Calculated properties

With DFT (PBEsol), we obtain for hexagonal Ir1 Ru1 (space group P-6m2, No. 187) a density of states within about 0.2 eV of the Fermi energy of 0.912 states/eV per atom, an average Fermi velocity of 5.310 10⁵ m/s, a Drude ħω_p (rms average over x, y and z) of 8.172 eV, an intraband plasma frequency ω_p (E ∥ ab) of 8.206 eV, a c-axis Drude plasma frequency of 8.102 eV and an orientationally averaged ρλ figure of merit of 4.968 10⁻¹⁶ Ω m².
With DFT (PBEsol), we obtain for GaAlO3 (space group R3c) a calculated smallest valence-to-conduction band gap at the same k-point of 3.973 eV. As measured, GaAlO3 (alloy, R-3c) has a band gap of 6.45 eV (film, XPS energy-loss onset).
With DFT (PBE), we obtain for an ultrathin sheet of Nb1 S4 W1 (strained +4% along both in-plane axes) an average nearest-neighbour interatomic distance of 2.458 Å, a distance between the outermost atomic planes of 3.050 Å, a shortest Nb nearest-neighbour distance of 2.492 Å and a distance from niobium to the furthest atom in its first coordination sphere of 2.532 Å.
With r2SCAN meta-GGA, we obtain for monoclinic Hf1 O4 W1 (space group P2_1, No. 4) (+3.6% [100] uniaxial strain, lateral dimensions fixed) an average nearest-neighbour interatomic distance of 2.077 Å, a shortest W nearest-neighbour distance of 2.036 Å and a distance from tungsten to the furthest atom in its first coordination sphere of 2.184 Å.
With SCAN, we obtain for an ultrathin sheet of Ge1 Hf2 O6 Sn1 a CBM effective mass of 1.23 m0.
With MACE-MPA-0 (machine-learned potential), we obtain for trigonal Al1 B1 In1 N3 (space group P3m1, No. 156) a heat of formation of -0.37 eV atom⁻¹.
With DFT (PBEsol), we obtain for kyawthuite (BiSbO4) (space group C2/c) (+2% biaxial strain in the (001) plane) a volume of 13.3 Å3/atom. In experiments on unstrained BiSbO4 (C2/c), the volume is 12.86 Å³/atom (293 K, diffraction).
With PET-OMat-S (machine-learned potential), we obtain for rhombohedral Hg1 Mg1 S6 Zn4 (space group R3m, No. 160) a heat of formation of -0.78 eV atom⁻¹.
With DFT-LDA, we obtain for tetragonal Ag1 Cu2 Mo1 Ti1 (space group I4mm, No. 107) a density of states within about 0.2 eV of the Fermi energy of 0.926 states/eV per atom.
With HSE06 hybrid DFT, we obtain for MnSnCl6 (space group R3) a calculated E_g of 3.18 eV.
With DFT (PBE), we obtain for alpha-NaOH (-4.5% [010] uniaxial strain, lateral dimensions fixed) a frequency of the lowest Γ-point optical mode (negative values denote imaginary frequencies) of -320.2 cm⁻¹.
With DFT-LDA, we obtain for Ta2NbVO10 (space group Pm) a CBM effective mass of 0.61 m0.
Calculations on orthorhombic C1 Hf4 N3 (space group Cmmm, No. 65) with DFT (PBE) yield an a of 6.473 Å, a b-axis lattice constant of 9.150 Å, a unit cell dimension c of 3.236 Å, a ρ of 13.31 g/cm^3, an average nearest-neighbour interatomic distance of 2.277 Å and a shortest C nearest-neighbour distance of 2.263 Å.
With DFT (PBE), we obtain for cubic Au1 In3 (space group Fm-3m, No. 225) (remark: doubtful) an average Fermi velocity of 11.27 10⁵ m/s.
Calculations on rhombohedral MoS2 (0.5 GPa) with MACE-MPA-0+D3(BJ) (machine-learned potential) yield a volume of 17.4 Å3/atom. In experiments on MoS2 (R3m) at ambient pressure, the volume is 17.68 Å³/atom (diffraction).
With HSE06@PBE, we obtain for löllingite-type RuAs2 a calculated E_g of 0.93 eV. Measurements on it find an optical gap of 0.8 eV (300 K, direct, approximate).
Calculations on orthorhombic Hf1 O4 Si1 (space group Cmmm, No. 65) (3 GPa) with DFT-LDA yield a volume of 9.8 Å3/atom. Experimentally, Hf1 O4 Si1 (I41/amd) at ambient pressure has a volume of 10.73 Å³/atom (diffraction).
Calculations on hexagonal Cu1 Fe1 P1 (space group P-62m, No. 189) with DFT-LDA yield a magnetic moment per atom of 0.61 Bohr magnetons per atom.
With DFT (PBEsol), we obtain for trigonal Mg1 O6 Zn5 (space group P3m1, No. 156) (ε_[1-100] = +1.5%, uniaxial) an a of 3.278 Å, a unit cell dimension c of 15.52 Å, a ρ of 5.198 g/cm^3, an average nearest-neighbour interatomic distance of 1.976 Å, a shortest Mg nearest-neighbour distance of 1.964 Å and a distance from magnesium to the furthest atom in its first coordination sphere of 1.986 Å.
With r2SCAN meta-GGA, we obtain for wurtzite CdTe (space group P6_3mc, No. 186) a Voigt–Reuss–Hill shear modulus of 13.67 GPa, a modulus of elasticity (Hill average) of 36.83 GPa, a C11 of 59.27 GPa, a C12 of 33.13 GPa and a C13 of 26.70 GPa. In the lab, CdTe (F-43m) shows a shear modulus of 14.2 GPa. In the lab, CdTe (zincblende, F-43m) shows a Young's modulus of 37 GPa.
Calculations on cubic Ba1 O6 Sn1 Sr1 Ti1 (space group F-43m, No. 216) (ε_biax = -3% in the (001) plane) with PET-MAD-S 1.6 (machine-learned potential) yield a volume of 12.5 Å3/atom.
Calculations on tetragonal Co1 Fe2 Ni1 (space group P4/mmm, No. 123) (ε_[001] = +1%, uniaxial) with DFT-LDA yield a magnetic moment per atom of 1.91 Bohr magnetons per atom.
Calculations on orthorhombic Co2 Pt6 Si3 Zn4 (space group Cmcm, No. 63) with DFT (PBE) yield an a of 2.735 Å, a b-axis lattice constant of 28.16 Å and a unit cell dimension c of 11.68 Å.
With rigid-ion Morse (force field), we obtain for orthorhombic Ge1 O8 Sn3 (space group Cmmm, No. 65) a volume of 11.3 Å3/atom.
Calculations on Cd2ZnS3 (space group I-4m2) with DFT (PBE) yield a calculated smallest valence-to-conduction band gap at the same k-point of 1.230 eV.
With PBE+D3(BJ), we obtain for hexagonal Hf1 Mo1 S4 (space group P-6m2, No. 187) an a of 3.324 Å, a unit cell dimension c of 12.03 Å, a ρ of 5.811 g/cm^3, an average nearest-neighbour interatomic distance of 2.474 Å, a shortest S nearest-neighbour distance of 2.441 Å and a distance from sulfur to the furthest atom in its first coordination sphere of 2.507 Å.
Calculations on wurtzite MgO (+1.8% [1-100]/[0001] shear strain) with r2SCAN+D4 yield a reciprocal of the direction-averaged inverse hole effective mass of 1.086 m0, an E_strain of 0.777 meV per atom and a shear stress of 1.187 GPa.
With SevenNet-0 (machine-learned potential), we obtain for monoclinic Cu5 In3 O4 (space group Cm, No. 8) a frequency of the lowest Γ-point optical mode (negative values denote imaginary frequencies) of -26.19 cm⁻¹.
With PBE0@PBE, we obtain for orthorhombic Ge1 O8 Si2 Sn1 (space group Pmmm, No. 47) (+2.25% [100]/[001] shear strain) a calculated E_g of 4.40 eV.
Calculations on Ga3P2As (space group Imm2) (+2.4% uniaxial strain along [001]) with HSE06@PBE yield a calculated E_g of 1.69 eV.
With PBE+D3(BJ), we obtain for monoclinic In1 Sb3 Se1 Te5 (space group Cm, No. 8) a volume of 29.8 Å3/atom.
Calculations on tetragonal Cu2 Ni1 Zn1 (space group P4/mmm, No. 123) ((001) plane strained biaxially by +2%, remaining dimensions unchanged) with RPBE yield a calculated E_g of 0.00 eV.